Simulation summary

Formula  Space group  experiment  Method  Result
molybdenum(VI) oxide  Pc, No. 7  MoO3 (Pnma): refractive index = 2.3  r²SCAN and r²SCAN+rVV10  refractive index n for polarisation along θ = 39° from z, φ = 180° from x 2.180; refractive index n_b (E ∥ b) 2.404; refractive index n for polarisation along θ = 51° from z, φ = 0° from x 2.426
Ca4Bi6O13  Amm2  -  r²SCAN  refractive index for light polarized along the a axis 2.369; refractive index n_b (E ∥ b) 2.160; index of refraction for c-polarized light 2.163
Sb6O5F8  P1, No. 1  -  r²SCAN  refractive index n for polarisation along θ = 83° from z, φ = −90° from x 1.762; refractive index n for polarisation along θ = 9° from z, φ = 54° from x 1.796; refractive index n for polarisation along θ = 85° from z, φ = 179° from x 1.936
wurtzite BeTe  P63mc  BeTe (F-43m): refractive index = 2.65 (at 589 nm)  r²SCAN  n_o 2.602; index of refraction for c-polarized light 2.636
β-silver orthovanadate  -  -  r²SCAN  n_o 2.228; index of refraction for c-polarized light 2.253
AgZnAsS3  Cc, No. 9  -  r²SCAN  refractive index n for polarisation along θ = 38° from z, φ = 0° from x 2.574; refractive index n_b (E ∥ b) 2.743; refractive index n for polarisation along θ = 52° from z, φ = 180° from x 2.818
LaScO2S  P4mm, No. 99  -  r²SCAN  n_o 2.171; index of refraction for c-polarized light 2.142
CaTi2F10  C2, No. 5  -  r²SCAN  refractive index n for polarisation along θ = 32° from z, φ = 180° from x 1.471; refractive index n_b (E ∥ b) 1.479; refractive index n for polarisation along θ = 58° from z, φ = 0° from x 1.481
ordered Mg0.5Zn0.5Te  P3m1, No. 156  -  r²SCAN and r²SCAN+rVV10  n_o 2.518; index of refraction for c-polarized light 2.483
Re2O5(SO4)2  Pba2, No. 32  -  r²SCAN  refractive index for light polarized along the a axis 1.810; refractive index n_b (E ∥ b) 1.874; index of refraction for c-polarized light 1.685
lithium tellurate  P4_122, No. 91  -  r²SCAN  n_o 1.766; index of refraction for c-polarized light 1.798
Ca2MgAsP  Cmc2_1, No. 36  -  r²SCAN  refractive index for light polarized along the a axis 2.729; refractive index n_b (E ∥ b) 2.716; index of refraction for c-polarized light 2.725
NaNiIO6  P312, No. 149  -  r²SCAN  n_o 2.431; index of refraction for c-polarized light 1.647
CaZr(AsO4)2  I-4m2, No. 119  -  r²SCAN  n_o 1.852; index of refraction for c-polarized light 2.011
SrTiSi3O9  P-6c2, No. 188  -  r²SCAN  n_o 1.736; index of refraction for c-polarized light 1.801
strontium dodecahydro-closo-dodecaborate  P31c, No. 159  -  r²SCAN  n_o 1.713; index of refraction for c-polarized light 1.723
SiP2Se6  R3, No. 146  -  r²SCAN and r²SCAN+rVV10  n_o 3.130; index of refraction for c-polarized light 2.320
AlSiAsS  P3m1  -  r²SCAN and r²SCAN+rVV10  n_o 2.836; index of refraction for c-polarized light 2.268
TiP2S6  R3, No. 146  -  r²SCAN  n_o 2.932; index of refraction for c-polarized light 2.290
Cd2Zn2Te3Se  C2, No. 5  -  r²SCAN  refractive index n for polarisation along θ = 85° from z, φ = 180° from x 2.713; refractive index n for polarisation along θ = 5° from z, φ = 0° from x 2.741; refractive index n_b (E ∥ b) 2.741
AgCu2TaSe4  P-42m  -  r²SCAN and r²SCAN+rVV10  n_o 2.533; index of refraction for c-polarized light 2.412
BaGaAlO4  C2  -  r²SCAN  refractive index n for polarisation along θ = 37° from z, φ = 180° from x 1.722; refractive index n_b (E ∥ b) 1.744; refractive index n for polarisation along θ = 53° from z, φ = 0° from x 1.755
InGa2N3  Cc, No. 9  -  r²SCAN  refractive index n for polarisation along θ = 28° from z, φ = 180° from x 2.517; refractive index n_b (E ∥ b) 2.525; refractive index n for polarisation along θ = 62° from z, φ = 0° from x 2.534
MgInGaO4  R3m, No. 160  -  r²SCAN  n_o 1.936; index of refraction for c-polarized light 1.880
P2Se2O9  Cc, No. 9  -  r²SCAN  refractive index n for polarisation along θ = 7° from z, φ = 0° from x 1.916; refractive index n_b (E ∥ b) 1.982; refractive index n for polarisation along θ = 83° from z, φ = 180° from x 2.076
Ba6Nb2O11  P1, No. 1  -  r²SCAN  refractive index n for polarisation along θ = 79° from z, φ = 145° from x 1.993; refractive index n for polarisation along θ = 65° from z, φ = −120° from x 2.016; refractive index n for polarisation along θ = 28° from z, φ = 34° from x 2.018
Ba2OS  Pmn2_1, No. 31  -  r²SCAN  refractive index for light polarized along the a axis 2.060; refractive index n_b (E ∥ b) 2.072; index of refraction for c-polarized light 2.070
LiClO4·3H2O  P63mc  refractive index = 1.482 (H4_18, at 589 nm, in the basal plane), refractive index = 1.447 (powder, at 589 nm, along c, grain immersion in white light)  r²SCAN and r²SCAN+rVV10  n_o 1.522; index of refraction for c-polarized light 1.474
Mg2GaSbO6  R3, No. 146  -  r²SCAN  n_o 1.914; index of refraction for c-polarized light 1.918
Ca2Ge7O16  P-4b2, No. 117  -  r²SCAN  n_o 1.817; index of refraction for c-polarized light 1.815
Mg2ZnTe3  Cc, No. 9  -  r²SCAN  refractive index n for polarisation along θ = 69° from z, φ = 0° from x 2.395; refractive index n_b (E ∥ b) 2.395; refractive index n for polarisation along θ = 21° from z, φ = 180° from x 2.409
SrCl2·6H2O  P321, No. 150  refractive index = 1.5356 (trigonal, at 589 nm, in the basal plane), refractive index = 1.487 (powder, at 589 nm, along c, grain immersion in white light)  r²SCAN and r²SCAN+rVV10  n_o 1.557; index of refraction for c-polarized light 1.507